Computed values

crystal & symmetry & case & method & remark & result & measured \\
\hline
ordered HgSe$_{0.8}$Te$_{0.2}$ & R3m & biaxially strained by -1.5% in the (0001) plane & Stillinger-Weber (force field) & - & cell volume per atom 28.7 A^3/atom & - \\
Y$_{3}$TiO & Pm$\bar{3}$m & lattice parameters set to Y$_{3}$ZrO values & AM05 & - & near-Fermi-level density of states (DOS, window half-width ≈ 0.2 eV) 1.337 states/eV per atom; degree of spin polarisation around E$_{F}$ 7.53 %; largest single-site spin moment (m$_{max}$) 0.746 μB & - \\
Ag$_{4}$InBi & F$\bar{4}$3m & - & r2SCAN & - & C$_{12}$ 68.34 GPa & - \\
Co$_{3}$Pd$_{4}$Ni & Pmm2 & - & HSE12s & - & magnetic moment 1.15 μB per atom & - \\
InGa$_{5}$AsSb$_{5}$ & P3m1 & -1.2% uniaxial deformation along [0001] & r2SCAN & - & E$_{strained}$ − E$_{unstrained}$ 1.320 meV per atom; axial stress under uniaxial loading (tensile positive) -1.227 GPa & - \\
Cu$_{2}$InAlS$_{2}$Se$_{2}$ & P1 & - & PBEsol & - & average electron effective mass 0.10 mₑ & - \\
VSe$_{2}$ & R3m & lattice parameters set to TaSe$_{2}$ values & rev-vdW-DF2 & - & calculated E$_{gap}$ 0.00 eV & - \\
Ru2O3 & C2/m & on the lattice of V2O3 & N12 & - & near-Fermi-level density of states (DOS, window half-width ≈ 0.2 eV) 0.521 states/eV per atom & - \\
CsUZrTe$_{5}$ & Pmma & +1.5% shear, axes [001] and [010] & HSE06 & doubtful & magnetic moment 0.23 μB per atom & - \\
Li$_{3}$N & Pm$\bar{3}$m & - & CHGNet 0.3.0 (machine-learned potential) & - & C$_{11}$ 65.43 GPa; C$_{12}$ 24.67 GPa; C$_{44}$ -2.12 GPa & - \\
Y6OsO12 & R-3 & - & LDA & doubtful: it includes the strain energy of another functional's geometry & formation energy per atom -3.42 eV per atom & - \\
Al$_{2}$B$_{2}$P$_{3}$Sb & R3m & - & PET-MAD-S 1.6 (machine-learned potential) & - & cell volume per atom 17.7 A^3/atom & - \\
MnSO4 & Cmcm & -2.4% biaxial strain in the (001) plane & r2SCAN & - & unit-cell edge length a 5.159 Å; b-axis length 7.866 Å; lattice parameter c 6.970 Å; calculated density 3.546 g/cm3; mean nearest-neighbour (NN) spacing 1.577 Å; minimum first-shell distance around O 1.461 Å & MnSO4 (Cmcm): a = 5.267, b = 8.046, c = 6.848 Å (diffraction, on the paper's own axes); unstrained MnSO4 (α, Cmcm): density = 3.46 g/cm³ (X-ray density, from lattice constants) \\
IrNiSi & P4/nmm & - & r2SCAN & - & near-Fermi-level density of states (DOS, window half-width ≈ 0.2 eV) 0.769 states/eV per atom; G$_{VRH}$ 80.83 GPa; isotropic Young's modulus in the Voigt–Reuss–Hill (VRH) scheme 219.7 GPa; C$_{11}$ 319.4 GPa; C$_{12}$ 225.5 GPa; C$_{13}$ 208.6 GPa & - \\
In2AlGaP2As2 & Cmm2 & - & PBEsol & - & energy relative to the P2 ordering 0.113 meV per atom & - \\
CuZnInSe$_{3}$ & Cm & lattice parameters set to CuZnGaSe$_{3}$ values & r2SCAN & - & mean nearest-neighbour (NN) spacing 2.392 Å; mean distance d$_{avg}$ of the 4 nearest atoms from the In site 2.569 Å & - \\
Sr$_{2}$HfPtO$_{6}$ & C2/m & under 10 GPa & r2SCAN & - & cell volume per atom 12.3 A^3/atom & - \\
MgMnZn & P4/nmm & - & r2SCAN & - & near-Fermi-level density of states (DOS, window half-width ≈ 0.2 eV) 0.576 states/eV per atom & - \\
Mg$_{2}$CdZnSe$_{4}$ & Cm & - & PBEsol & - & average electron effective mass 0.12 mₑ & - \\
Lu3IrO & R-3c & - & SevenNet-0 (machine-learned potential) & - & formation energy per atom -1.52 eV per atom & - \\
PtBiS & P213 & - & HSE06 & - & cell volume per atom 21.0 A^3/atom & - \\
ScSbSe3 & P21/m & +0.8% biaxial strain in the (001) plane & HSE06+D3 & - & cell volume per atom 26.8 A^3/atom & - \\
ordered Ga$_{0.5}$In$_{0.5}$S & R$\bar{3}$m & - & r2SCAN & - & calculated E$_{gap}$ 0.00 eV & - \\
C9H8BrNTe & P-1 & - & HSE06+D3(BJ) & doubtful: it includes the strain energy of another functional's geometry & formation energy per atom 0.10 eV per atom & - \\
TaCo & Cmcm & - & r2SCAN+rVV10 & - & calculated E$_{gap}$ 0.00 eV & - \\
Zr$_{4}$C$_{2}$TeSe & P$\bar{6}$m2 & - & PBEsol & - & near-Fermi-level density of states (DOS, window half-width ≈ 0.2 eV) 0.217 states/eV per atom; G$_{VRH}$ 107.5 GPa; isotropic Young's modulus in the Voigt–Reuss–Hill (VRH) scheme 262.5 GPa; C$_{11}$ 275.3 GPa; C$_{12}$ 81.57 GPa; C$_{13}$ 101.6 GPa & - \\
Sc$_{2}$SbSe & R$\bar{3}$m & biaxially strained by -2.4% in the (11$\bar{2}$0) plane & PBEsol & - & cell volume per atom 21.3 A^3/atom & - \\
BaCrF$_{6}$ & R$\bar{3}$m & ferromagnetic (10$\bar{1}$1) sheets with alternating magnetization & SOGGA & doubtful: it includes the strain energy of another functional's geometry & ΔE vs. ferromagnetic start 12.00 meV per Cr atom & - \\
C$_{9}$H$_{8}$ClNO$_{3}$ & P$\bar{1}$ & - & mBJ & - & calculated direct gap E$_{g}$,dir 3.844 eV & - \\
tetragonal BaTiO$_{3}$ & P4mm & - & AK13 & - & median optical excitation energy 6.282 eV & - \\
Hf$_{2}$TaSe$_{6}$ & R$\bar{3}$ & - & LDA & - & near-Fermi-level density of states (DOS, window half-width ≈ 0.2 eV) 0.414 states/eV per atom & - \\
V3SSe5 & Cm & - & r2SCAN+D3(BJ) & - & calculated density 5.388 g/cm3; mean nearest-neighbour (NN) spacing 2.440 Å; unit-cell edge length a 12.75 Å; b-axis length 3.303 Å; lattice parameter c 9.915 Å; interaxial angle β in the conventional cell 121.1 degrees & - \\